DFT results

MACE-MPA-0 (machine-learned potential) predicts that CMo2Ta (P63/mmc, #194) (remark: without LO-TO splitting) has a highest zone-center phonon of 494 cm-1.

DFT (LDA) predicts that N2TiY (R-3m, #166) has a formation energy of -2.04 eV/atom.

DFT-r2SCAN predicts that AuCaP (Cmcm, #63) has a lattice constant a of 4.265 Å, a lattice constant b of 7.381 Å, a lattice constant c of 7.927 Å, a density of 7.133 g/cm³, a mean distance to the nearest neighbour of 2.693 Å and a mean distance from Ca to its 12 nearest neighbours of 3.160 Å.

B3LYP gives Ag2GeS3SeZn (Cm, #8) (remark: doubtful: it includes the strain energy of another functional's geometry) an energy of mixing from Ag2ZnGeS4 and Ag2ZnGeSe4 in the I-42m structure of 4.419 meV/atom.

DFT-PBEsol predicts that CdAlB4 (Immm) has a longitudinal speed of sound in a polycrystal of 7.383 km/s, a transverse speed of sound in a polycrystal of 3.965 km/s and an elastic Debye temperature of 618.0 K.

Measurements on MgO2Zn (alloy, P63mc) find a band gap of 4.5 eV (film). SCAN gives MgO2Zn (I41/amd, #141) ((001) biaxial strain, ε = -0.75%) a theoretical band gap of 2.48 eV.

vdW-DF-cx predicts that Mg2SeTe (I-42d) has a volume of 30.3 Å³/atom.

r²SCAN+D3(BJ)+SOC predicts that S3Se2TeZr3 (P3m1, #156) ((0001) biaxial strain, ε = -2.4%) has a density of states within about 0.2 eV of the Fermi level of 0.184 states/eV per atom, an energy relative to the unstrained cell of 11.60 meV/atom and a mean in-plane stress, positive in tension of -3.368 GPa.

DFT-r2SCAN gives AgAlS2 (P3m1) (-1.6% biaxial strain in the (11-20) plane) an energy relative to the unstrained cell of 5.274 meV/atom and a mean in-plane stress, positive in tension of -2.912 GPa.

DFT-PBEsol gives Ag3Pt2 (R-3m, #166) a density of states within about 0.2 eV of the Fermi level of 0.371 states/eV per atom, a shear modulus (Hill average) of 58.28 GPa, a Young's modulus (Hill average) of 157.9 GPa, an elastic constant C11 of 310.4 GPa, an elastic constant C12 of 134.5 GPa and an elastic constant C13 of 120.6 GPa.

PET-OMat-S (machine-learned potential) predicts that InLaMg2Si (I4mm, #107) has a volume of 24.1 Å³/atom.

EAM (force field) predicts that Pd3Pt2 (I4/mmm, #139) has a lowest optical phonon at the zone centre (negative if imaginary) of 65.82 cm⁻¹.

DFT-PBEsol gives GaInSb2Te6 (Imm2, #44) a bulk modulus of 51 GPa.

DFT-HSE06 predicts that C3Si5 (I-42m, #121) (uniaxial strain ∥ [001]: +1.5%) has a theoretical smallest direct gap of 0.975 eV.

DFT-r2SCAN gives Al2Ti (P6222, #180) a density of states within about 0.2 eV of the Fermi level of 1.152 states/eV per atom.

DFT-PBEsol gives Al2N5Sc2Y (I4/mmm, #139) a formation energy of -1.47 eV/atom.

DFT-r2SCAN predicts that InAg6Al (P-6m2) has a theoretical band gap of 0.00 eV.

As measured, SnO2 (P42/mnm) has a highest zone-centre phonon of 777 cm⁻¹ (rutile, single crystal, B2g mode). AM05 predicts that rutile SnO2 (P42/mnm) (remark: without LO-TO splitting) has a highest zone-center phonon of 729 cm-1.

Experimentally, unstrained ZrSe2 (1T, P-3m1) has a band gap of 1.2 eV. DFT-r2SCAN gives zirconium diselenide (R3m, #160) (with the lattice vectors of MoSe2) a theoretical band gap of 0.00 eV.

In experiments on unstrained PbTe (Fm-3m), the volume is 33.60 Å³/atom (diffraction). LC-ωPBE+SOC gives lead telluride (P63/mmc, #194) ((11-20) biaxial strain, ε = +1.2%) a volume of 34.4 Å³/atom.

DFT-PBEsol predicts that Al2Nb2Ti (P4/mbm, #127) (with the lattice vectors of TiMo2Al2) has a density of states within about 0.2 eV of the Fermi level of 0.713 states/eV per atom.

PBEsol+D3 predicts that Bi2Mg2Sr (I4/mmm, #139) ((001) biaxial strain, ε = +1%) has a volume of 30.3 Å³/atom.

rev-vdW-DF2 predicts that Mg3HfZr2Ni6 (Immm) (remark: doubtful: it includes the strain energy of another functional's geometry) has an energy of mixing from MgZrNi2 and MgHfNi2 in the Fm-3m structure of 0.314 meV/atom.

DFT-PBEsol predicts that Al2La2S3Se (Pm, #6) has a volume of 21.3 Å³/atom.

DFT-PBEsol gives Al2Ga2InSb5 (I-4m2, #119) a bulk modulus of 51 GPa.

DFT-r2SCAN predicts that HfIrRhSn (I-4m2, #119) has a lattice constant a of 4.227 Å, a lattice constant c of 7.516 Å, a density of 14.65 g/cm³ and a mean distance to the nearest neighbour of 2.828 Å.

DFT-r2SCAN predicts that CuCrSe2 (R3m) (at 10 GPa) has a density of states within about 0.2 eV of the Fermi level of 0.057 states/eV per atom, a spin polarisation near the Fermi level of 83.62 % and a largest spin moment on one atom of 2.939 μB.

DFT-HSE06 gives InSn3 (I4/mmm, #139) (remark: doubtful) a density of states within about 0.2 eV of the Fermi level of 0.399 states/eV per atom.

PET-OMat-S (machine-learned potential) predicts that MoNbTaW (F-43m, #216) has a formation energy of -0.09 eV/atom.

DFT-r2SCAN gives Li2ScRhO4 (P2/m) a hole mass (harmonic mean over directions) of 1.986 m_e.

PET-MAD-S 1.6 (machine-learned potential) predicts that MAX-phase GaNTi2 has a formation energy of -1.36 eV/atom.

MGGAC gives copper selenophosphate (P-43m, #215) ((001) biaxial strain, ε = -1%) a density of states within about 0.2 eV of the Fermi level of 0.258 states/eV per atom.